First-principles data

We ran r²SCAN+rVV10 on C12H24Al2F12N24Zn3 in R-3 and found that its mean Bader charge (Zn) is 1.37 e, its mean Bader charge (Al) is 2.63 e, its mean Bader charge (C) is 1.39 e, its mean Bader charge (N) is -1.09 e, its mean Bader charge (H) is 0.43 e and its mean Bader charge (F) is -0.86 e. We ran r²SCAN on tetragonal Hf₂NiCu₃ in P4mm, no. 99 and found that its volume is 14.6 Å³ per atom. We ran r²SCAN on orthorhombic YAg in Cmcm, no. 63 and found that its formation energy is -0.30 eV per atom. In experiments on YAg (Pm-3m), the formation enthalpy is -53.6 kJ/mol. When orthorhombic Ni₆OF₁₁ in Amm2, no. 38 is calculated with r²SCAN+U, the mean electron effective mass is 8.30 electron masses. When La2RhIr3Sn4 in P-4m2 is calculated with r²SCAN, the reflectance (450 nm) is 46 %, the reflectance (550 nm) is 48 %, the reflectance (633 nm) is 49 % and the reflectance (650 nm) is 48 %. When rhombohedral Y₂Ru₃Ge in R3̄m, no. 166 is calculated with r²SCAN, the states at the Fermi level per eV per atom of its element (Y 4d) is 0.46, the states at the Fermi level per eV per atom of its element (Ru 4d) is 0.84, the states at the Fermi level per eV per atom of its element (Ge 4s) is 0.036 and the states at the Fermi level per eV per atom of its element (Ge 4p) is 0.29. When Ba3Sr4In4 in Immm is calculated with r²SCAN, the elastic constant (C44) is 2.5 GPa, the elastic constant (C55) is 10.2 GPa and the elastic constant (C66) is 13.1 GPa. We ran r²SCAN on orthorhombic Ca₃GaGe₃ in Imm2, no. 44 and found that its elastic constant (C44) is 27.4 GPa, its elastic constant (C55) is 32.3 GPa and its elastic constant (C66) is 40.9 GPa.